{"compound": "ordered Ga0.5Al0.5As0.5Sb0.5", "space_group": "#156", "system": "-1.5% equibiaxial strain in (0001), other strain components zero", "method": "PBE0", "remark": "doubtful: the run may have ended in a false, metastable or unconverged electronic or spin state", "theoretical minimum direct band gap [eV]": 0.467}
{"compound": "ordered Hf0.25Zr0.75Se2", "space_group": "#115", "method": "PBE0@PBE", "remark": "doubtful: the step to a band edge, which was taken from another method's bands, may not hold here", "theoretical minimum direct band gap [eV]": 1.899}
{"compound": "SiC", "space_group": "P-6m2", "experiment": "SiC (3C, F-43m): smallest direct gap 6.0 eV (298 K)", "method": "GLLB-SC", "theoretical minimum direct band gap [eV]": 3.428}
{"compound": "RbNaHI", "space_group": "P4mm", "system": "+2% uniaxial strain along [001]", "method": "PBE+D3(BJ)", "theoretical minimum direct band gap [eV]": 3.698}
{"compound": "m-ZrO2", "system": "+2% [010] uniaxial strain, lateral dimensions fixed", "experiment": "unstrained ZrO2 (monoclinic, P21/c): smallest direct gap 5.3 eV (electron energy loss spectroscopy)", "method": "PBE", "theoretical minimum direct band gap [eV]": 3.699}
{"compound": "GaAl6NAs6", "space_group": "#8", "method": "HSE06@PBE", "theoretical minimum direct band gap [eV]": 1.380}
{"compound": "SiO2", "space_group": "P6422", "system": "-1.6% biaxial strain in the (0001) plane", "experiment": "unstrained SiO2 (P42/mnm): optical gap 8.75 eV (single crystal, 290 K, optical absorption threshold)", "method": "PBEsol", "theoretical minimum direct band gap [eV]": 5.734}
{"compound": "Ge4SeS3", "space_group": "Pm", "method": "HSE06@PBE", "theoretical minimum direct band gap [eV]": 1.689}
{"compound": "cubic perovskite CsPbBr3", "system": "+1.2% [110] uniaxial strain", "method": "HSE06@PBE", "theoretical minimum direct band gap [eV]": 2.358}
{"compound": "AlBN2", "space_group": "#115", "system": "shear strain of +1.2% between the [100] and [001] directions", "method": "LDA", "theoretical minimum direct band gap [eV]": 2.971}
{"compound": "InS", "space_group": "#12", "experiment": "InS (orthorhombic, Pnnm): smallest direct gap 2.58 eV (single crystal, 10 K, optical absorption)", "method": "GW (G0W0@PBE)", "theoretical minimum direct band gap [eV]": 2.028}
{"compound": "SnO", "system": "2D form", "method": "WC", "theoretical minimum direct band gap [eV]": 2.809}
{"compound": "Sc2InAlN4", "space_group": "I-4m2", "system": "+0.8% biaxial strain in the (100) plane", "method": "PBE0", "theoretical minimum direct band gap [eV]": 3.538}
{"compound": "SnPbGe2Se4", "space_group": "#6", "system": "+2.25% equibiaxial strain in (001), other strain components zero", "method": "HSE03", "theoretical minimum direct band gap [eV]": 1.022}
{"compound": "ordered Na0.5Li0.5Ta0.5Nb0.5O3", "space_group": "#146", "method": "HSE06", "theoretical minimum direct band gap [eV]": 4.631}
{"compound": "YSc2InN4", "space_group": "#25", "system": "under biaxial strain of -1% in the (001) plane", "method": "HSE06", "theoretical minimum direct band gap [eV]": 1.758}
{"compound": "brannerite-type ZnV2O6", "experiment": "smallest direct gap 2.6 eV (powder, diffuse reflectance)", "method": "r²SCAN+rVV10", "theoretical minimum direct band gap [eV]": 2.503}
{"compound": "Ba2ScBiO6", "space_group": "#123", "method": "PBE0", "remark": "doubtful: the step to a band edge, which was taken from another method's bands, may not hold here", "theoretical minimum direct band gap [eV]": 0.802}
{"compound": "ordered InGa0.5Al0.5O3", "space_group": "#146", "system": "under biaxial strain of -4.5% in the (0001) plane", "method": "LDA", "theoretical minimum direct band gap [eV]": 2.354}
{"compound": "Sc2O3", "space_group": "P-3m1", "experiment": "Sc2O3 (Ia-3): band gap 5.7 eV", "method": "LDA", "theoretical minimum direct band gap [eV]": 3.821}
{"compound": "CaAl2Si2-type BaMg2As2", "space_group": "P-3m1", "method": "HSE06@PBE", "theoretical minimum direct band gap [eV]": 2.037}
{"compound": "ferruccite (NaBF4)", "space_group": "#63", "system": "shear strain of +2.4% between the [010] and [001] directions", "method": "HSE06@PBE", "theoretical minimum direct band gap [eV]": 10.51}
{"compound": "Cs2PbSnI6", "space_group": "#26", "system": "+1.5% equibiaxial strain in (001), other strain components zero", "experiment": "CsPb0.5Sn0.5I3 (alloy, Pnma): band gap 1.34 eV (film, optical absorption)", "method": "LDA", "theoretical minimum direct band gap [eV]": 2.076}
{"compound": "ordered W0.5Mo0.5O3", "space_group": "#99", "method": "HSE06@PBE", "theoretical minimum direct band gap [eV]": 1.839}